DFT results

At the r²SCAN+rVV10 level, Ca3Ag3Zn8 (Immm, orthorhombic) shows a volume of 19 Å3/atom.
At the r2SCAN meta-GGA level, Ta3AlN (Cmcm, orthorhombic) shows a volume of 14 Å3/atom.
At the r²SCAN+rVV10 level, Th2ReAl3 (P63/mmc, hexagonal) shows a volume of 20 Å3/atom.
Measurements on Pa (I4/mmm) find a volume of 24.94 Å³/atom (diffraction). According to r2SCAN meta-GGA, Pa (I4/mmm) (no spin) has a volume of 24 Å3/atom.
According to r2SCAN meta-GGA, LiNb36B24 (P4/m, tetragonal) (nonmagnetic calculation) has a volume of 13 Å3/atom.
At the DFT (PBEsol) level, Mo3Cr3C (Fd-3m, cubic) shows a volume of 12 Å3/atom.
When TmTe (Fm-3m) is measured, the volume is 31.82 Å³/atom (diffraction). At the r²SCAN+rVV10 level, TmTe (Fm-3m, cubic) shows a volume of 28 Å3/atom.
According to r2SCAN meta-GGA, La5Al9 (R-3m, rhombohedral) has a volume of 24 Å3/atom.
Measurements on NbPSe (Immm) find a volume of 17.15 Å³/atom (diffraction). At the r2SCAN meta-GGA level, NbPSe (Immm) shows a volume of 18 Å3/atom.
At the r²SCAN+rVV10 level, NaNb6Se8 (P-3, trigonal) shows a volume of 20 Å3/atom.
According to r2SCAN meta-GGA, SrHfZr2N4 (R3m, rhombohedral) has a volume of 13 Å3/atom.
According to r2SCAN meta-GGA, Ni3In2Se2 (R-3m, rhombohedral) has a volume of 17 Å3/atom.
According to r²SCAN+U, Ga8V7SbO24 (C2/m, monoclinic) has a volume of 11 Å3/atom.
Measurements on SmVO4 (I41/amd) find a volume of 13.89 Å³/atom (diffraction). At the r2SCAN meta-GGA level, scheelite-type SmVO4 shows a volume of 12 Å3/atom.
When BiFeO3 (R3c) is measured, the volume is 12.46 Å³/atom (298 K, diffraction). At the r²SCANh level, rhombohedral BiFeO3 (R3c, rhombohedral) shows a volume of 12 Å3/atom.
According to HSE06 hybrid DFT, ScIn(PO4)2 (C2/m, monoclinic) has a volume of 12 Å3/atom.